DFT results

With HSE, we obtain for hexagonal NbNiSi in P63mc a volume of 13.6 Å³/atom.
With WC, we obtain for cubic TaCu3 in Pm-3m a volume of 13.2 Å³/atom.
Calculations on monoclinic CsH2N in P21/m with r2SCAN+D4 yield a volume of 17.5 Å³/atom.
Calculations on orthorhombic TiAgB in Cmcm (-2.4% biaxial strain in the (100) plane) with r²SCAN yield a volume of 12.3 Å³/atom.
Calculations on spinel MgAl2Se4 with r²SCAN yield a volume of 22.2 Å³/atom.
Calculations on tetragonal CdHgC4N4S4 in I-4 with r²SCAN yield a volume of 20.5 Å³/atom.
With vdW-DF-C09, we obtain for orthorhombic AuInSn in Ima2 a volume of 22.9 Å³/atom.
With GAM, we obtain for tetragonal YV2Ga2 in I4/mmm a volume of 17.6 Å³/atom.
Calculations on Ni2Cu2InSn in I4mm with r²SCAN yield a volume of 14.6 Å³/atom.
With GGA-PBEsol, we obtain for rhombohedral BaLuTe2 in R-3m a volume of 32.6 Å³/atom.
With r2SCAN+D3(BJ), we obtain for SbPO2F6 in P-1 a volume of 13.9 Å³/atom.
With r2SCANh, we obtain for rhombohedral tellurium (Te) in R-3 a volume of 38.2 Å³/atom. In experiments on Te (P3121), the volume is 33.99 Å³/atom (diffraction).
With r²SCAN, we obtain for rhombohedral Ge9Si5 in R3m a volume of 21.7 Å³/atom.
Calculations on orthorhombic VMoPtNi in Pmmm with GGA-PBEsol yield a volume of 13.2 Å³/atom.
With PET-OMat-S (machine-learned potential), we obtain for Be3MgSeTe3 in R3m (-2.4% uniaxial strain along [0001]) a volume of 23.6 Å³/atom.
With r2SCAN+SOC, we obtain for tetragonal CuZn3 in I4/mmm a volume of 13.1 Å³/atom.
Calculations on W2InGaO8 in Imm2 (at 6 GPa) with HSE yield a volume of 11.0 Å³/atom.
With r²SCAN, we obtain for Hf2NiGa3 in R-3m a volume of 15.7 Å³/atom.
With MS0, we obtain for zinc-blende cuprous bromide (at 1.5 GPa) a volume of 21.9 Å³/atom. Measurements on CuBr (F-43m) at ambient pressure find a volume of 23.03 Å³/atom (diffraction).
Calculations on tetragonal CoNi5 in P4/mmm (-1.6% uniaxial strain along [110]) with GGA-PBEsol yield a volume of 10.3 Å³/atom.
Calculations on trigonal In3P2As in P-3m1 (+0.5% uniaxial strain along [0001]) with optB88-vdW yield a volume of 22.3 Å³/atom.
Calculations on MgHgS2 in R-3m (at 2 GPa) with HSE yield a volume of 23.3 Å³/atom.
Calculations on Al3GaP2As2 in Pmm2 with GGA-PBEsol yield a volume of 21.6 Å³/atom.
With OFR2, we obtain for InGaP2 in P3m1 (at 1.5 GPa) a volume of 22.2 Å³/atom.